Simulation summary

According to SG4, a Cu atom occupying a Ni lattice site (CuNi) in Ni4PtMo in F-43m, no. 216 (1 in 16) has an electronic density of states near the Fermi level (within about 0.4 eV) of 0.999 states/eV per atom.
According to vdW-DF-cx, AgMg3Ca4Sr4 in P1, no. 1 has an electronic density of states near the Fermi level (within about 0.4 eV) of 1.000 states/eV per atom.
At the GGA-PBEsol level, AlCuTi4 in P4/mmm, no. 123 shows an electronic density of states near the Fermi level (within about 0.4 eV) of 0.973 states/eV per atom.
According to GGA-PBEsol, ScMg2Cu2 in P-1 (remark: doubtful: the cells may differ in a second way, such as a distortion that only some of them made, so their differences needn't come from the stated change) has an electronic density of states near the Fermi level (within about 0.4 eV) of 0.523 states/eV per atom.
At the r²SCAN level, a neutral Ta-on-Ru antisite defect (TaRu) (next to 10 Ru and 2 Ta) in Ru5Ta in C2/c, no. 15 (36-atom cell) shows an electronic density of states near the Fermi level (within about 0.4 eV) of 0.937 states/eV per atom.
At the LDA level, a Mn atom occupying a Ni lattice site (MnNi) in GaNi2Sc3 in P4/mmm, no. 123 (1 in 8) shows an electronic density of states near the Fermi level (within about 0.4 eV) of 0.728 states/eV per atom.
According to SOGGA, Zn12Y in C2/m, no. 12 has an electronic density of states near the Fermi level (within about 0.4 eV) of 0.219 states/eV per atom.
According to r²SCAN, MoSi2-type Ti2Pd in I4/mmm has an electronic density of states near the Fermi level (within about 0.4 eV) of 0.693 states/eV per atom.
At the r²SCAN+rVV10 level, ZrAu2Al in Fm-3m shows an electronic density of states near the Fermi level (within about 0.4 eV) of 0.312 states/eV per atom.
At the r²SCAN level, ReW4S9Te in Cm, no. 8 shows an electronic density of states near the Fermi level (within about 0.4 eV) of 0.244 states/eV per atom, a spin polarization near EF of 17.60 % and a max. atomic spin moment ms of 0.620 Bohr magnetons.
At the HSE06 level, a neutral Lu-site vacancy (VLu) in SnRhLu in P31m, no. 157 (27-atom cell) shows an electronic density of states near the Fermi level (within about 0.4 eV) of 0.428 states/eV per atom.
According to LDA, a Ta atom occupying a Mo lattice site (TaMo) in AlPd6Mo in P4/mmm, no. 123 (1 in 4) has an electronic density of states near the Fermi level (within about 0.4 eV) of 0.642 states/eV per atom, a spin polarization near EF of 11.02 %, a total spin moment ms of the cell of 1.968 Bohr magnetons and a max. atomic spin moment ms of 0.670 Bohr magnetons.
According to HSE12, an Au atom occupying a Pd lattice site (AuPd) in L12 Pd3Fe (1 in 24) has an electronic density of states near the Fermi level (within about 0.4 eV) of 0.315 states/eV per atom, a spin polarization near EF of -20.29 % and a max. atomic spin moment ms of 3.916 Bohr magnetons.
According to HSE06, a neutral Zn vacancy (next to 3 Pd and 9 Zn) in PdZn5 in P-62m (36-atom cell) has an electronic density of states near the Fermi level (within about 0.4 eV) of 0.240 states/eV per atom.
At the HSE06 level, a Cd atom occupying a Pt lattice site (CdPt) (site 2 of 2) in D024 Pt3Ti in P63/mmc, no. 194 (8.33% Cd) shows an electronic density of states near the Fermi level (within about 0.4 eV) of 0.373 states/eV per atom.
At the vdW-DF2 level, a Te atom occupying a Se lattice site (TeSe) in Cu8AgSe6 in R-3, no. 148 (1 in 12) shows an electronic density of states near the Fermi level (within about 0.4 eV) of 0.536 states/eV per atom.
At the r²SCAN+SOC level, a neutral Nb-site vacancy (VNb) in RuNb3 in Pm-3n, no. 223 (32-atom cell) shows an electronic density of states near the Fermi level (within about 0.4 eV) of 0.789 states/eV per atom.
According to GGA-PBEsol, a Na atom occupying an Au lattice site (NaAu) in beta-AuTi3 in Pm-3n, no. 223 (1 in 8) has an electronic density of states near the Fermi level (within about 0.4 eV) of 1.137 states/eV per atom.
According to vdW-DF-C09, a neutral Co-site vacancy (VCo) in Al4CuCo in P3m1, no. 156 (24-atom cell) has an electronic density of states near the Fermi level (within about 0.4 eV) of 0.466 states/eV per atom, a total spin moment ms of the cell of 0.000 Bohr magnetons and a max. atomic spin moment ms of 0.000 Bohr magnetons.
According to HSE06, FeB in Cmcm, no. 63 has an electronic density of states near the Fermi level (within about 0.4 eV) of 0.289 states/eV per atom, a spin polarization near EF of -9.42 % and a max. atomic spin moment ms of 2.895 Bohr magnetons. In experiments on FeB (Pnma), the ordered moment is 1.1 μB (for Fe, 4 K, magnetisation).
At the GGA-PBEsol level, a neutral Sb-site vacancy (VSb) in NiAuSb in F-43m, no. 216 (24-atom cell) shows an electronic density of states near the Fermi level (within about 0.4 eV) of 0.631 states/eV per atom.
According to mBEEF, trigonal BaSi2 in P-3m1 has an electronic density of states near the Fermi level (within about 0.4 eV) of 0.229 states/eV per atom.
At the r²SCAN level, RhMnLaGe2 in I-4m2, no. 119 shows an electronic density of states near the Fermi level (within about 0.4 eV) of 0.484 states/eV per atom and a max. atomic spin moment ms of 3.519 Bohr magnetons.
At the OFR2 level, Ni3PtPdCo3 in Fmmm, no. 69 shows an electronic density of states near the Fermi level (within about 0.4 eV) of 1.107 states/eV per atom, a spin polarization near EF of -68.22 % and a max. atomic spin moment ms of 1.908 Bohr magnetons.
At the r²SCAN level, a Fe atom occupying a Ru lattice site (FeRu) in Ga2Ru2YC in P4/mmm, no. 123 (1 in 8) shows an electronic density of states near the Fermi level (within about 0.4 eV) of 0.435 states/eV per atom.
According to HISS, a neutral O interstitial defect (O_{i}) in AgPd9Pt2 in P4/mmm, no. 123 (24-atom cell) has an electronic density of states near the Fermi level (within about 0.4 eV) of 0.744 states/eV per atom.
At the GGA-PBEsol level, Ge substituting for Al in FeCoAl2 in P4/mmm (1 in 16) shows an electronic density of states near the Fermi level (within about 0.4 eV) of 0.774 states/eV per atom, a spin polarization near EF of -28.44 %, a total spin moment ms of the cell of 2.859 Bohr magnetons and a max. atomic spin moment ms of 0.489 Bohr magnetons.
At the r²SCAN level, AuRhSr2N in P4/mmm, no. 123 shows an electronic density of states near the Fermi level (within about 0.4 eV) of 0.370 states/eV per atom.
According to r²SCAN+rVV10, a Sn atom occupying a W lattice site (SnW) (site 1 of 3) in W2N3 in Cm, no. 8 (1 in 12) has an electronic density of states near the Fermi level (within about 0.4 eV) of 0.190 states/eV per atom.
At the r²SCAN+D3(BJ)-ATM level, La substituting for Ba in BaZn5 in Cmcm (1 in 4) shows an electronic density of states near the Fermi level (within about 0.4 eV) of 0.351 states/eV per atom.
According to LDA, a neutral Ge interstitial (Ge_{i}) in CuSrGe in P4/nmm, no. 129 (24-atom cell) has an electronic density of states near the Fermi level (within about 0.4 eV) of 0.423 states/eV per atom.
At the LDA level, a neutral Y-site vacancy (VY) in Cu4YP2 in P42/mnm, no. 136 (28-atom cell) shows an electronic density of states near the Fermi level (within about 0.4 eV) of 0.249 states/eV per atom.